Calculated properties

HgMgSrN2 in I4mm by HSE06 -> calculated electronic band gap 1.0 eV
BaAl2O4 (barium aluminate) in I41/a by r2SCAN+D3(BJ)-ATM -> lowest q = 0 optical phonon frequency ν_opt (minus sign if imaginary) -100.8 cm-1, ⟨ε∞⟩ 3.543, long-wavelength index of refraction (isotropic average) 1.882, birefringence Δn (ne − no) -0.031 [lab value: BaAl2O4 (P63): refractive index = 1.683 (at 589 nm)]
BaIrF6 (barium hexafluoroiridate(IV)) in R-3m, under biaxial strain of -1.5% in the (11-20) plane by r2SCAN -> volume per atom 15 Å3/atom [lab value: unstrained BaIrF6 (R-3): volume = 14.38 Å³/atom (293 K, diffraction)]
RbAlO2 (rubidium aluminate) in I-42d by RPA@r2SCAN -> E_form -2.9 eV atom⁻¹
orthorhombic nickel monosilicide in Pnma by r2SCAN -> e-ph coupling constant 0.229, conduction-electron mean free path at 300 K 14.32 nm
wolframite-type scandium tantalate in P2/c, +2% [100] uniaxial strain by PET-OMat-S+D3(BJ) (machine-learned potential) -> strain energy per atom 2.354 meV atom⁻¹, uniaxial stress σ (positive in tension) 3.294 GPa
Hf2O in P-3m1 by LDA -> volume per atom 15 Å3/atom
ZnMgSeTe in R3m, under biaxial strain of +1.6% in the (0001) plane by DSH -> calculated electronic band gap 2.8 eV
ScMn2Si2 in I4/mmm, on the lattice of DyMn2Si2 by PBEsol -> mean density of states in a window of roughly ±0.2 eV centred on EF 0.594 states/eV per atom, spin polarization near EF -15.20 %, largest atomic spin magnetic moment 1.778 μ_B
Sc3Sb2 in R-3m, at the lattice parameters of Sc3Bi2 by r2SCAN+rVV10 -> mean density of states in a window of roughly ±0.2 eV centred on EF 0.955 states/eV per atom
γ′-trinickel aluminide in Pm-3m, under biaxial strain of +1.6% in the (001) plane by r2SCAN -> volume per atom 11 Å3/atom
SnZrO4 in I-4m2, (001) plane strained biaxially by +2.4%, remaining dimensions unchanged by r2SCAN -> calculated minimum direct band gap 3.779 eV